Benchmark for Ni3CuN (Pm-3m)

### Band gap
| source | value | notes |
|---|---|---|
| HSE12 | 0.00 eV | calculated |
| DFT (PBE) | 0.00 eV | calculated |
| PBEsol+SOC | 0.00 eV | calculated |
| HSE06 hybrid DFT | 0.00 eV | calculated |
| DFT (PBEsol) | 0.00 eV | calculated |
| SOGGA11 | 0.00 eV | calculated |
| DFT-LDA | 0.00 eV | calculated |
| PBEsol+DMFT | 0.00 eV | calculated |
| LAK | 0.00 eV | calculated |
| r2SCAN meta-GGA | 0.00 eV | calculated |
| expt. | 0 eV | perovskite, a metal, no gap |

### Lattice constant a
| source | value | notes |
|---|---|---|
| r2SCAN meta-GGA | 3.699 Å | calculated |
| expt. | 3.742 Å | polycrystal |